DFT results

Crystal; Space group; Case; measured; Theory; Computed direct band gap [eV]
MgZnSiGeO6; R3; +3% biaxial strain in the (0001) plane, other dimensions held; -; DFT-PBEsol; 2.864
monoclinic TaNbO5; Pm; +3% strain applied along the [001] axis; -; HSE06@PBE; 4.567
monoclinic ordered GeS0.25Te0.75; Pm; +2% strain applied along the [001] axis; -; DFT-r2SCAN; 0.387
monoclinic Bi2Sb2Se3STe2; Pm; +2.25% shear deformation between [100] and [010]; -; HSE06@PBE; 0.900
monoclinic ordered SnS0.25Se0.75; Pm; -; SnS0.25Se0.75 (alloy, Pnma): band gap 0.94 eV (300 K); GW (G0W0 from PBEsol); 1.006
rhombohedral ScB5N6; R32; -; -; optB88-vdW; 2.419
BiPN2F2; -; 2D sheet; -; PBE+D3(BJ); 2.671
GaS; -; 2D sheet, ΔL/L_0 = +1% along the in-plane direction orthogonal to a shortest lattice vector, other dimensions clamped; -; PW91; 2.282
tetragonal RbKHgO2; I4mm; +1.2% strain applied along the [001] axis; -; PBE0@PBE; 4.249
InN; -; 0.5 GPa; InN (P63mc) at ambient pressure: band gap 0.7 eV (approximate); DFT-HSE06; 0.582
cubic CdMgGa4O8; F-43m; -; -; DFT-r2SCAN; 2.925
orthorhombic HAlO2; Pmmn; -; -; HSE06@PBE; 6.855
MgZnO2; P-4m2; -; MgZnO2 (alloy, P63mc): band gap 4.5 eV (film); HSE06@PBE; 3.605
hexagonal Ba4OBr6; P6_3mc; -1.5% strain applied along the [0001] axis; -; DFT-PBEsol; 4.394
LaYO3; P3m1; -; -; GW (G0W0 from PBE); 6.282
open-framework Si (Si24); -; -; smallest direct gap 1.39 eV (powder, optical absorption edge); GW (G0W0 from PBE); 1.106
orthorhombic AgAsF4; Cmmm; -; -; DFT-PBEsol; 1.885
SnSSe; P21/m; -; -; GW (G0W0 from PBE); 1.387
tetragonal ordered Hf0.25Zr0.75O2; P-4m2; +1.2% strain applied along the [001] axis; -; HSE06@PBE; 6.178
ordered Cd0.5Mg0.5Br2; -; 2D sheet; -; DFT-PBE; 3.437
CdTe; -; -; band gap 1.47 eV (direct); GW (G0W0 from PBE); 1.268
tetragonal PbTiO3; -; (001)-plane biaxial strain: -1%; -; PBE+U; 2.736
orthorhombic HfGeSi2O8; Pmmm; -; -; HSE06@PBE; 3.495
trigonal ordered Ge0.2Si0.8C; P3m1; constrained to the SnSi4C5 lattice; -; HSE06@PBE; 3.880